| formula | space group | system | method | remark | result | observed |
|---|---|---|---|---|---|---|
| RbAuI₃ | No. 12 | - | HSE06@PBE | - | calculated lowest direct bandgap 1.300 eV | - |
| InSb | No. 63 | Cd on the In site (Cd_In) (next to 6 Sb), 1 in 12 | r2SCAN+SOC | - | D(E) averaged from about 0.4 eV below to about 0.4 eV above EF 0.365 states/eV per atom | - |
| SiC (1 0 0) | No. 51 | 7.5 Å film | MACE-MPA-0 (machine-learned potential) | - | surface energy σ 1.57 J m⁻² | SiC (phase not stated): mean surface energy = 2.8 J/m² (ceramic) |
| beta-WP₂ (0 1 0) | - | 5.5 Å film | revPBE | - | D(E) averaged from about 0.2 eV below to about 0.2 eV above EF 0.753 states/eV per atom | - |
| rhombohedral BiI₃ | - | free-standing 2D crystal, 4 layers | HSE06+D3(BJ) | - | EA 3.84 eV | - |
| RuNi | No. 12 | - | LDA | - | calculated Eg 0.00 eV | - |
| TaVC₂ | No. 123 | - | rVV10 | doubtful: it includes the strain energy of another functional's geometry | ΔHf -0.45 eV per atom | - |
| LiBiO₃ (112̄0) | No. 167 | 8.2 Å film | GGA-PBE | - | average nearest-neighbor distance 1.975 Å; film thickness t from the outermost nuclear positions 7.518 Å; shortest interatomic distance 1.856 Å | - |
| Ti2TaPd3Si2Ge | Pm | - | r²SCAN | - | ΔHf -0.71 eV per atom | - |
| Au₂O₃ | No. 43 | - | GGA-PBEsol | - | volume per atom 13.2 A^3/atom | volume = 12.95 Å³/atom (diffraction) |
| Ti₃TaNb₂C₆ | No. 10 | - | GGA-PBE | - | D(E) averaged from about 0.4 eV below to about 0.4 eV above EF 0.302 states/eV per atom | - |
| alpha-Nb₂C | No. 62 | neutral vacancy on the Nb sublattice (V_Nb) (site 1 of 2), 24-atom cell | GGA-PBEsol | - | mean outward displacement of first-shell atoms from the defect site 0.010 Å; largest displacement magnitude among host-lattice atoms 0.077 Å | - |
| RuCoNiCu (1 0 0) | No. 119 | 3.6 Å film | r²SCAN | doubtful: the gap is so narrow that the bands may be crossed or inverted | calculated lowest direct bandgap 0.132 eV | - |
| LaRhGe₃ (1 0 0) | No. 107 | 4.5 Å film | optB88-vdW | - | D(E) averaged from about 0.2 eV below to about 0.2 eV above EF 0.758 states/eV per atom | - |
| SnCuO₂ | No. 99 | Cd on the Cu site (Cd_Cu), 1 in 8 | r²SCAN | doubtful: it includes the strain energy of another functional's geometry | substitutional energy -1.31 eV | - |
| MgCdSSe | P3m1 | (11-20) surface, 8.4 Å film | SCAN | - | EA 3.82 eV | - |